Calculations on 2H-tungsten(IV) sulfide (P6₃/mmc) with HSE06+D3(BJ) yield a calculated VBM–CBM gap of 1.56 eV. In the lab, it shows a band gap of 1.35 eV (indirect, bulk).
With DSH, we obtain for Hf₂In₂O₇ (C2/m) a calculated VBM–CBM gap of 5.63 eV.
With PBEsol+SOC, we obtain for TiPd5Si4 (P4/mmm) a calculated VBM–CBM gap of 0.00 eV.
Calculations on LiCdInSe3 (P1) with sX-LDA yield a calculated VBM–CBM gap of 1.79 eV.
Calculations on 2H-CuO₂Y (P6₃/mmc) (+0.5% biaxial strain parallel to (0001)) with BLYP yield a calculated VBM–CBM gap of 2.70 eV. In experiments on unstrained CuO2Y (phase not stated), the optical gap is 3.5 eV.
Calculations on β-CuPd (-1% biaxial strain parallel to (111)) with HISS yield a calculated VBM–CBM gap of 0.00 eV. Experiment gives unstrained CuPd (Pm-3m) a band gap of 0 eV (metallic, no gap).
Calculations on BiCs₂O₆Ta (Fm-3m) with HSE06 (remark: doubtful) yield a calculated VBM–CBM gap of 0.89 eV.
With CAM-B3LYP, we obtain for Sc₂Se₂Te (Immm) (under 1 GPa pressure) a calculated VBM–CBM gap of 3.94 eV.
Calculations on B₂Na₂O₆Zr (R-3m) with TASK yield a calculated VBM–CBM gap of 5.11 eV.
Calculations on AuCoO₂ (R-3m) with PBEsol (remark: doubtful: the gap is so narrow that the bands may be crossed or inverted) yield a calculated VBM–CBM gap of 0.11 eV.
With r2SCAN+rVV10, we obtain for cubic tin(IV) oxide (Pa-3) a calculated VBM–CBM gap of 1.70 eV. When SnO2 (rutile, P42/mnm) is measured, the band gap is 3.7 eV (0 K).
Calculations on AlCuTa (P-62m) (in the TaIrAl lattice) with WC yield a calculated VBM–CBM gap of 0.00 eV.
Calculations on AgLaOSe (P4/nmm) with SCAN yield a calculated VBM–CBM gap of 1.61 eV.
Calculations on Hf₂SSe₅Ti (Cm) (under 6 GPa pressure) with SCAN+rVV10 yield a calculated VBM–CBM gap of 0.00 eV.
Calculations on Ti3Se2 (I4/mmm) with BEEF-vdW yield a calculated VBM–CBM gap of 0.00 eV.
With RS-DDH, we obtain for Br₄NbOTl (C2) (under 4 GPa pressure) a calculated VBM–CBM gap of 1.58 eV.